Computed values

LiYHf2O6 (P4/mmm, no. 123) by MACE-MPA-0 (machine-learned potential) => min. optical phonon freq. at Γ (imag. as negative) -258.5 cm-1
In2O3 (R-3, no. 148) by SevenNet-0 (machine-learned potential) => V/N 14.1 Å3/atom; vs measured: In2O3 (R-3c): volume 12.61 Å³/atom (diffraction)
RbAuSe (Cmcm, no. 63) by PBE => V/N 35.6 Å3/atom; vs measured: volume 31.76 Å³/atom (diffraction)
AlVO4 (I-4m2) by PBE (remark: doubtful) => harmonic mean of the directional hole effective masses 1.931 m_0
Na2GeO3 (Cmc2_1, no. 36), -1.5% (001) biaxial strain by r2SCAN => strain energy per atom 2.993 meV/atom, mean in-plane stress (negative in compression) -2.139 GPa
InGaAl2Sb4 (P-4m2) by PET-OMat-S (machine-learned potential) => Hill shear modulus 24.25 GPa, Hill Young's modulus EH 61.32 GPa, second-order elastic constant C11 79.03 GPa, second-order elastic constant C12 17.08 GPa, second-order elastic constant C13 32.93 GPa, second-order elastic constant C33 66.13 GPa
ordered InSe0.25S0.75 (P1, no. 1), +0.75% (001) biaxial strain by r2SCAN+D4 => harmonic mean of the directional hole effective masses 0.395 m_0
GdO2 (Fm-3m), at 4 GPa by HSEsol => highest spin moment of any atom 6.826 Bohr magnetons
W3MoO12 (Pmm2), +2.25% biaxial strain in the (001) plane, other dimensions held by PBE => ⟨dNN⟩ 1.852 Å, shortest W–X distance (X in the first shell) 1.770 Å, maximum first-shell W–neighbour separation r_max 1.949 Å
hexagonal La2O3, +1.5% (10-10) biaxial strain by PBE => calculated smallest direct gap 3.991 eV; vs measured: La2O3 (C-form, Ia-3): optical gap 5.6 eV (film, onset of strong absorption, UV absorption edge)
HfZrCN (P2/m, no. 10), initially P2/m, polymorph 1 by PBEsol => mean density of states in a window of roughly ±0.2 eV centred on EF 0.252 states/eV per atom
Bi4SSe3I4 (Pm) by PBE+D3(BJ) (remark: doubtful) => conduction-band effective mass 0.55 m_0
Mg2Zn2S3Se (P1), P1 order with 50% unlike pairs by B3LYP (remark: doubtful: it includes the strain energy of another functional's geometry) => energy measured from that of the Cm ordering with an unlike-pair fraction of 58% 11.73 meV/atom
NbW2Mo3C6 (P3m1, no. 156) by WC => mean density of states in a window of roughly ±0.4 eV centred on EF 0.288 states/eV per atom
GaP (P6_3/mmc, no. 194) by r2SCAN+rVV10 => V/N 24.7 Å3/atom; vs measured: GaP (F-43m): volume 20.24 Å³/atom (diffraction)
LiTi2Mn6O13 (R-3, no. 148) by PBE+U => calculated Eg sampled on the k-grid (possibly larger than the full-zone gap, set to 0 when less than 0.1 eV) 0.00 eV
Li2TaNbO6 (R3, no. 146) by SevenNet-0 (machine-learned potential) => E_form -2.60 eV atom⁻¹
HfVSe2Te2, 2D sheet by HSE03 (remark: doubtful: this k-mesh is coarse for a metal) => work function Φ 5.67 eV
AuGaTe2 (P3m1, no. 156), -2% (0001) biaxial strain by LDA => mean density of states in a window of roughly ±0.2 eV centred on EF 0.385 states/eV per atom, strain energy per atom 6.407 meV/atom, mean in-plane stress (negative in compression) -1.646 GPa
KScNb2O6 (P4/mmm) by PBEsol => mean density of states in a window of roughly ±0.2 eV centred on EF 0.497 states/eV per atom
ordered PtGe0.25Si0.75 (Pmc2_1, no. 26) by SevenNet-0 (machine-learned potential) => E_form -0.63 eV atom⁻¹
wurtzite-derived MgGeN2, biaxially strained by -2.25% in the (001) plane, cell otherwise fixed by HSE06@PBE => calculated smallest direct gap 4.258 eV; vs measured: MgGeN2 (Pna21): band gap 4.28 eV (film, optical transmittance)
W2Nb2STe7 (Cm, no. 8) by rev-vdW-DF2 => E_form -0.33 eV atom⁻¹
Mo2S2SeTe (P3m1, no. 156) by PBE+D3(BJ) => V/N 19.4 Å3/atom